DFT results

When BN in F-43m (+2% uniaxial strain along [001]) is calculated with PBEsol, the static k value is 7.0. In the lab, unstrained BN (F-43m) shows a static permittivity of 7.1 (300 K, infrared reflectivity).